How well do first-principles methods describe scacchite (MnCl2) (R-3m)?

### Highest zone-center phonon (calculated without LO-TO splitting)
| source | value | notes |
|---|---|---|
| r²SCAN+U+rVV10 | 256 cm⁻¹ | calculated |
| expt. | 234.5 cm⁻¹ | 298 K, A1g mode, Raman |

### Lattice constant a
| source | value | notes |
|---|---|---|
| r²SCAN+U+rVV10 | 3.692 Å | calculated |
| revPBE | 3.758 Å | calculated |
| r2SCAN | 3.686 Å | calculated |
| PBE0 | 3.714 Å | calculated |
| PBE+U | 3.771 Å | calculated |
| revTPSS | 3.669 Å | calculated |
| MS2 | 3.672 Å | calculated |
| LDA | 3.542 Å | calculated |
| BEEF-vdW | 3.753 Å | calculated |
| SCAN | 3.674 Å | calculated |
| r²SCAN+rVV10 | 3.659 Å | calculated |
| HSE06 | 3.715 Å | calculated |
| PBEsol | 3.611 Å | calculated |
| PBE | 3.698 Å | calculated |
| expt. | 3.711 Å | hexagonal |
| expt. | 3.709 Å | CdCl2 type, 298 K |
| expt. | 3.68 Å | - |

### Formation energy
| source | value | notes |
|---|---|---|
| MACE-MPA-0 (a learned potential that was trained on PBE), at its own relaxed structure and not DFT's | -1.085 eV/atom | calculated |
| PBEsol | -1.04 eV/atom | calculated |
| revTPSS | -1.138 eV/atom | calculated |
| SCAN | -1.57 eV/atom | calculated |
| vdW-DF-cx | -1.205 eV/atom | calculated |
| LDA | -1.018 eV/atom | calculated |
| vdW-DF2 | -1.375 eV/atom | calculated |
| PBE+U | -1.658 eV/atom | calculated |
| BEEF-vdW, with its ensemble's spread | -1.35 eV/atom | calculated |
| PBE0 | -1.637 eV/atom | calculated |
| PBE | -1.115 eV/atom | calculated |
| r2SCAN | -1.618 eV/atom | calculated |
| LAK | -1.777 eV/atom | calculated |
| HSE06 | -1.627 eV/atom | calculated |
| expt. | -481 kJ/mol, or -1.66 eV/atom | formation enthalpy, trigonal, 298 K |
| expt. | -115 kcal/mol, or -1.662 eV/atom | formation enthalpy, 298 K |
| expt. | -482 kJ/mol, or -1.67 eV/atom | formation enthalpy, 298 K |
| expt. | -481.3 kJ/mol, or -1.663 eV/atom | formation enthalpy, hexagonal |

### Lattice constant c
| source | value | notes |
|---|---|---|
| HSE06 | 19.89 Å | calculated |
| RPBE | 21.7 Å | calculated |
| r²SCAN+D4 | 17.61 Å | calculated |
| vdW-DF3-opt2 | 17.34 Å | calculated |
| r²SCAN0 | 18.23 Å | calculated |
| PBE | 20.06 Å | calculated |
| HSEsol | 18.74 Å | calculated |
| PBE0 | 19.9 Å | calculated |
| r2SCAN | 18.17 Å | calculated |
| PBEsol | 18.75 Å | calculated |
| revTPSS | 22.25 Å | calculated |
| revPBE | 23.74 Å | calculated |
| LDA | 17.05 Å | calculated |
| LAK | 17.45 Å | calculated |
| expt. | 17.59 Å | scacchite, rhombohedral |
| expt. | 17.51 Å | C19 |
| expt. | 17.52 Å | scacchite, X-ray powder diffraction |
| expt. | 17.569 Å | CdCl2 type (C19), 298 K, X-ray powder diffraction |

### Cohesive energy
| source | value | notes |
|---|---|---|
| r2SCAN | 3.56 eV/atom | calculated |
| RPA, on the r²SCAN+U+rVV10 structure | 3.26 eV/atom | calculated |
| r²SCAN+rVV10 | 3.7 eV/atom | calculated |
| expt. | 3.5 eV per atom | heats of formation |

### Curie-Weiss temperature
| source | value | notes |
|---|---|---|
| r²SCAN+U+rVV10 | 9.3 K | calculated |
| r²SCAN+U+rVV10 fit to orders | 9 K | calculated |
| expt. | -3.3 K | by magnetisation measurements |